Computed values

optB88-vdW gives monoclinic SnGe3O8 (P2) a theoretical minimum direct energy gap of 1.108 eV.

PBE+D3(BJ) predicts that rhombohedral ZnCdSe2 (R3m) has a theoretical minimum direct energy gap of 0.687 eV. As measured, ZnCdSe2 (alloy, F-43m) has a band gap of 2.1 eV (experimental value quoted from Adachi's 2009 compilation).

DFT-r2SCAN predicts that a nanosheet of Mo2S3Se has a theoretical minimum direct energy gap of 1.703 eV.

DFT (LDA) predicts that Sn3HfF10 (Pmmm) (at 6 GPa) has a theoretical minimum direct energy gap of 2.263 eV.

HSE06@PBE predicts that trigonal Al4Te2SeS (P3m1) (keeping the Ga4Te2SeS lattice) has a theoretical minimum direct energy gap of 1.555 eV.

DFT-HSE06 predicts that triclinic InAl3B2N6 (P1) has a theoretical minimum direct energy gap of 4.791 eV.

DFT (LDA) predicts that C (Fd-3m) (at 1.5 GPa) has a theoretical minimum direct energy gap of 5.633 eV. Measurements on C (diamond, Fd-3m) at ambient pressure find a smallest direct gap of 7.12 eV (natural diamond, onset of direct absorption, optical absorption).

PBE0@PBE gives trigonal W2Se3Te (P3m1) (at 2 GPa) a theoretical minimum direct energy gap of 2.459 eV.

DFT-HSE06 predicts that tetragonal HZO (HfZrO4) (P4/nbm) (keeping the HfTiO4 lattice) has a theoretical minimum direct energy gap of 5.364 eV.

HSEsol gives tetragonal Mg2SSe (P-4m2) a theoretical minimum direct energy gap of 3.722 eV.

GW (G₀W₀@PBE) predicts that cubic antiperovskite Na3OCl (keeping the Na3OBr lattice) has a theoretical minimum direct energy gap of 3.479 eV.

DFT-HSE06 predicts that cubic perovskite BTO has a theoretical minimum direct energy gap of 3.142 eV. In experiments on it, the band gap is 3.41 eV (thermal gap from high-temperature equilibrium conductivity (above 600 C), conductivity minimum vs PO2).